How well do first-principles methods describe Ba3Gd2P4S16 (Pbcn)?

Volume
- calculated, HSEsol: 24.66 Å³/atom
- calculated, optB88-vdW: 25.11 Å³/atom
- calculated, r2SCAN+rVV10: 24.87 Å³/atom
- calculated, r2SCAN meta-GGA: 25.56 Å³/atom
- calculated, vdW-DF-cx: 24.33 Å³/atom
- calculated, r2SCAN0: 25.58 Å³/atom
- calculated, DFT-LDA: 23.23 Å³/atom
- calculated, PBE0: 25.86 Å³/atom
- calculated, DFT (PBEsol): 24.28 Å³/atom
- calculated, rVV10: 25.35 Å³/atom
- calculated, HSE06 hybrid DFT: 25.91 Å³/atom
- calculated, vdW-DF3-opt2: 24.54 Å³/atom
- calculated, revPBE: 27.55 Å³/atom
- calculated, DFT (PBE): 26.1 Å³/atom
- expt.: 24.87 Å³/atom (293 K, diffraction)